In the lab, CoBr2 (P-3m1) shows an ordered moment of 2.86 μB (for Co, 4.2 K). CoBr2 (P-3m1) was studied in vdW-DF2, where its site-resolved spin magnetic moment of Co equals 2.46 Bohr magnetons. In experiments on Co2TiSn (Fm-3m), the ordered moment is 1.03 μB (for Co, Moment per Co). Within LAK, L21 Co$_{2}$TiSn is found to have a site-resolved spin magnetic moment of Co of 1.49 Bohr magnetons and a site-resolved spin magnetic moment of Ti of 0.52 Bohr magnetons. Within PBE0, pyrite-type CoSe$_{2}$ is found to have a site-resolved spin magnetic moment of Co of 1.15 Bohr magnetons. In the lab, Co2MnSn (Fm-3m) shows an ordered moment of 0.75 μB (L2_1, for Co) and an ordered moment of 4 μB (L2_1, for Mn). Within PBE, Co$_{2}$MnSn (Fm-3m, #225) is found to have a site-resolved spin magnetic moment of Co of 0.99 Bohr magnetons and a site-resolved spin magnetic moment of Mn of 3.16 Bohr magnetons. Within r²SCANh, inverse spinel CoGa$_{2}$O$_{4}$ (Imma, #74) is found to have a site-resolved spin magnetic moment of Co of 2.58 Bohr magnetons. As measured, Co2MnGe (Fm-3m) has an ordered moment of 0.93 μB (for Co, XMCD) and an ordered moment of 3.25 μB (for Mn, XMCD). Within PBE, L21 Co$_{2}$MnGe is found to have a site-resolved spin magnetic moment of Co of 1.03 Bohr magnetons and a site-resolved spin magnetic moment of Mn of 2.98 Bohr magnetons. Within LAK, CoB (Pnma) is found to have a site-resolved spin magnetic moment of Co of 1.03 Bohr magnetons. Experiment gives Co2MnSi (Fm-3m) an ordered moment of 0.75 μB (Heusler, for Co) and an ordered moment of 3.6 μB (L21, for Mn). Within rVV10, Heusler Co$_{2}$MnSi is found to have a site-resolved spin magnetic moment of Co of 1.10 Bohr magnetons and a site-resolved spin magnetic moment of Mn of 2.85 Bohr magnetons. Measurements on KCoF3 (Pm-3m) find an ordered moment of 3.33 μB (powder, for Co, neutron diffraction). perovskite KCoF3 (Pm-3m) was studied in AM05, where its site-resolved spin magnetic moment of Co equals 2.45 Bohr magnetons. FeSi-type CoSi was studied in HSE06+D3, where its site-resolved spin magnetic moment of Co equals 1.15 Bohr magnetons. Within PBEsol, Na7Co2O6 (C2/c) is found to have a site-resolved spin magnetic moment of Co of 2.32 Bohr magnetons and a site-resolved spin magnetic moment of O of 0.26 Bohr magnetons. MnP-type CoP was studied in r2SCAN, where its site-resolved spin magnetic moment of Co equals 0.31 Bohr magnetons.